Simulation summary

Crystal, Symmetry, Case, measured, Functional, Remark, Result
ordered Ag2Si0.5Ge0.5S3, Cm, -, -, DFT-r2SCAN, -, lattice constant a 7.107 Å; lattice constant b 11.62 Å; lattice constant c 7.110 Å; density 4.622 g/cm³; mean distance to the nearest neighbour 2.284 Å; β of the conventional cell 117.5 °
Ti3Mo3C4N2, P4mm, -, -, DFT-r2SCAN, -, calculated band gap 0.00 eV
Al7P2AsSb4, R3m, -, -, PET-OMAD-S (machine-learned potential), -, elastic constant C44 26.81 GPa; Poisson's ratio (Hill average) 0.285; Vickers hardness (empirical estimate) 4.474 GPa; longitudinal speed of sound in a polycrystal 5.107 km/s; transverse speed of sound in a polycrystal 2.801 km/s; elastic Debye temperature 315.8 K
Cd2Y, Fd-3m, -, -, DFT (LDA), -, bulk modulus 79 GPa
ordered W0.5Mo0.5SiC2, P3m1, -, -, DFT-PBEsol, -, bulk modulus 237 GPa
8H-silicon carbide, P63mc, 5 GPa, "SiC (3C, F-43m) at ambient pressure: smallest direct gap 5.8 eV (X5v-X1c critical point transition, assigned with band calculation, reflectivity)", DFT-HSE06, -, calculated smallest direct gap 3.884 eV
Pb2O3 (lead sesquioxide), P21/c, +2% uniaxial strain parallel to [100], -, DFT-PBEsol, without LO-TO splitting, highest zone-center phonon 547 cm⁻¹
CuCrO2 (cuprous chromite), Cmcm, -1.5% uniaxial strain parallel to [100], "CuCrO2 (R-3m): ordered moment 2.8 μB (for Cr, give or take 0.2, the largest moment of an elliptical helix, at 5 K, by neutron diffraction, on a single crystal)", DFT-PBEsol, -, "highest zone-centre vibration of the computed cell 718.7 cm⁻¹; largest spin moment on one atom 2.381 μB; energy relative to the unstrained cell 1.558 meV/atom; uniaxial stress, positive in tension -3.196 GPa"
ZrPd3B, Pm-3m, -, -, DFT (LDA), -, lowest optical phonon at the zone centre (negative if imaginary) -94.47 cm⁻¹
La3AgN3, P4/mmm, -, -, vdW-DF, -, volume 19.7 Å³ per atom
Sn3O2I2, C2/m, -, -, DFT-r2SCAN, doubtful: it includes the strain energy of another functional's geometry, formation energy -0.81 eV per atom
Hf2CAs, P63/mmc, -, -, SevenNet-l3i5 (machine-learned potential), -, bulk modulus 169 GPa